Computed values

When InAl3S4 in P63mc, hexagonal is calculated with MACE-MPA-0+D3(BJ) (machine-learned potential), the K0 is 29 GPa.

We ran DFT (PBEsol) on Ag2CdSnSTe3 in P1, triclinic and found that its cell volume per atom is 30.3 Å³/atom.

We ran DFT (PBEsol) on ScMnC2 in P4/nmm, tetragonal and found that its magnetic moment per atom is 0.26 μB/atom.

We ran r2SCAN-L on Pd6SbTe2 in I4mm, tetragonal (under 5 GPa) and found that its density of states within about 0.2 eV of the Fermi energy is 0.552 states/eV per atom.

We ran DFT (PBEsol) on HoInSe2 in R-3m and found that its formation energy is -1.24 eV per atom.

When MgO in Pm-3m is calculated with rigid-ion Morse (force field), the cell volume per atom is 9.0 Å³/atom. Experiment gives MgO (Fm-3m) a volume of 9.34 Å³/atom (diffraction).

When HfFe4Zr in F-43m (+1% uniaxial strain along [001]) is calculated with DFT-LDA (remark: doubtful), the cell volume per atom is 13.0 Å³/atom.

When Na2H11PO8 in Pmn21, orthorhombic (+3% [100] uniaxial strain) is calculated with rVV10, the calculated lowest direct bandgap is 4.946 eV.

We ran PET-OMAD-S (machine-learned potential) on Zr2V4Mo2Si3Ge in C2 and found that its softest optical mode frequency at q = 0 (negative if unstable) is 116.2 cm⁻¹.

When LaFeO3 in Pm-3m, cubic is calculated with AM05, the magnetic moment per atom is 0.54 μB/atom. Measurements on LaFeO3 (orthorhombic perovskite, Pnma) find a saturation moment per atom of 0.0088 μB (single crystal, in a saturating field, weak ferromagnetic moment of canted antiferromagnet, bulk).

When YCuSTe in P21/c, monoclinic (applied [010]–[100] shear of +1.5%) is calculated with DFT (r2SCAN), the calculated bandgap is 0.71 eV.

We ran PET-OMat-S (machine-learned potential) on FeCo4Ni in P6/mmm, hexagonal and found that its K0 is 183 GPa.